First-principles data

tetragonal Tl$_2$CrFeF$_6$ in No. 139, neutral lithium interstitial defect, supercell size: 30 atoms
functional: PBEsol
remark: doubtful
largest atomic spin magnetic moment: 3.089 μB

cubic Bi$_5$Se$_8$ in No. 216
functional: HSE06
calculated band gap E$_g$: 0.00 eV

Ag5F3Br2 in C2/m, (100) surface, 5.1 Å film
functional: PBEsol
surface energy per unit area: 0.24 J/m^2

tetragonal NaS in No. 139
functional: PBEsol
atomic volume: 28.4 Å3/atom
experiment: NaS (R-3m): volume 26.23 Å³/atom (diffraction)

CsLiSe in P21/m
functional: r2SCAN
atomic volume: 39.1 Å3/atom

orthorhombic NiCuSn$_2$ in No. 51
functional: GAM
electronic density of states near the Fermi level (within about 0.4 eV): 0.470 states/eV per atom

Y4SbBi3 in P2/c
functional: HSE06
B$_0$: 60 GPa

4H-GaSe, ultrathin sheet, 1-layer
functional: rev-vdW-DF2
calculated band gap E$_g$: 1.90 eV
experiment: GaSe (P63mc): band gap 2.3 eV (film, 3 layers, 77 K, scanning tunnelling spectroscopy)

monoclinic Tl$_2$TiCl$_2$Br$_4$(110) in No. 12, 11.5 Å thick film
functional: vdW-DF2
conduction band minimum below the vacuum level: 5.33 eV

orthorhombic Li$_2$CdGeS$_4$ in No. 42
functional: PBEsol
remark: doubtful: it relaxed to a cell whose proportions differ from the given one's by over 8%
harmonic mean of the directional hole effective masses: 0.792 m_0

orthorhombic Fe$_2$Pt$_3$(010) in No. 43, 12.9 Å thick film
functional: BLYP
remark: doubtful: the cells may differ in a second way, such as a distortion that only some of them made, so their differences needn't come from the stated change
electronic density of states near the Fermi level (within about 0.2 eV): 0.869 states/eV per atom
spin polarization P close to the Fermi level: -57.10 %
largest atomic spin magnetic moment: 3.206 μB

tetragonal Cs$_2$NaAuF$_6$ in No. 139, chlorine replacing fluorine (6-fold site), 1 out of 18
functional: WC
calculated maximum bandgap in the neighbourhood of the Fermi energy: 3.035 eV
calculated HOMO-LUMO energy gap ΔE$_{HL}$: 0.948 eV

ScZr$_4$N$_5$, (110)-oriented slab, ~10 Å thick ({210} of the parent cubic lattice), outermost N replaced by O
functional: r2SCAN
workfunction: 2.65 eV

BeCu2Cl4 in I-42m
functional: M06-SX
electron effective mass: 0.36 m_0

LaHBr2 in P63/mmc, sheet, 1 layer
functional: MACE-MPA-0+D3(BJ) (machine-learned potential)
formation enthalpy: -1.85 eV/atom

trigonal SrGaSiH(11-20) in No. 156, 8.3 Å thick film
functional: LDA
conduction band minimum below the vacuum level: 3.63 eV

rhombohedral Sc$_4$Pt$_2$AgZn(11-20) in No. 166, 11.6 Å thick film
functional: HSE06
remark: doubtful: it includes the strain energy of another functional's geometry
surface energy per unit area: 1.26 J/m^2

SrLaIn in P63/mmc, neutral In-on-Sr antisite, 36-atom cell
functional: r2SCAN
average displacement of first-nearest-neighbor atoms away from the defect site: -0.058 Å
max. displacement of host atoms: 0.242 Å

tetragonal Ir$_8$In in No. 139
functional: LDA
electronic density of states near the Fermi level (within about 0.2 eV): 1.177 states/eV per atom

Ag$_2$Cu$_3$, (101)-oriented slab, ~8 Å thick, outermost Ag replaced by In
functional: PBEsol
remark: doubtful
electronic density of states near the Fermi level (within about 0.2 eV): 0.298 states/eV per atom

monoclinic Pb$_5$STe$_4$(100) in No. 12, 12.9 Å thick film
functional: PET-MAD-S 1.6 (machine-learned potential)
surface energy per unit area: 0.29 J/m^2

trigonal Ga$_5$AlP$_5$As in No. 156
functional: r2SCAN
unit cell dimension a: 3.870 Å
c-axis lattice parameter: 19.15 Å

triclinic Mn$_3$AlTe$_6$ in No. 1, antimony replacing tellurium (next to 5 Mn), 1 out of 18
functional: BEEF-vdW
electronic density of states near the Fermi level (within about 0.4 eV): 0.521 states/eV per atom
spin polarization P close to the Fermi level: -5.48 %
total spin magnetic moment of the cell: 28.63 μB
largest atomic spin magnetic moment: 3.479 μB

orthorhombic AgCo$_2$GaF$_8$ in No. 65, neutral hydrogen interstitial defect, 24-atom simulation cell, with respect to the elemental phases
functional: PBEsol
remark: not the ground state
E$_{form}$: -0.26 eV

cubic In$_2$Ge$_2$O$_7$, rhodium replacing indium, 1 out of 8
functional: AM05
calculated maximum bandgap in the neighbourhood of the Fermi energy: 0.474 eV
calculated HOMO-LUMO energy gap ΔE$_{HL}$: 0.474 eV
experiment: undoped In2Ge2O7 (C2/m): band gap 4.43 eV

tetragonal SrCa$_2$Ga$_2$ in No. 127
functional: HSE06
remark: doubtful: it includes the strain energy of another functional's geometry
formation enthalpy: -0.31 eV/atom

tetragonal Mg$_2$RuPt$_9$ in No. 123, palladium replacing ruthenium, 1 out of 4
functional: r2SCAN+SOC
remark: doubtful: it includes the strain energy of another functional's geometry
substitution energy: -0.49 eV

FePdSb4 in P21/c, (010) surface, 9.5 Å film
functional: WC
remark: doubtful: it includes the strain energy of another functional's geometry
surface energy per unit area: 0.74 J/m^2

Mn3Ge in Pm-3n
functional: HSE06
remark: doubtful
B$_0$: 68 GPa
experiment: Mn3Ge (hexagonal kagome, antiferromagnetic, P63/mmc): bulk modulus 65.9 GPa (single crystal, 300 K, resonant ultrasound spectroscopy)

V2CoPd in P4/mmm, (110) surface, 7.4 Å film
functional: HSE06
workfunction: 4.22 eV

tetragonal LaRu$_2$GeSi in No. 107
functional: HSE06
calculated band gap E$_g$: 0.00 eV

monoclinic Ca$_2$ZnGa$_6$(110) in No. 12, 20.1 Å thick film
functional: HISS
electronic density of states near the Fermi level (within about 0.2 eV): 0.271 states/eV per atom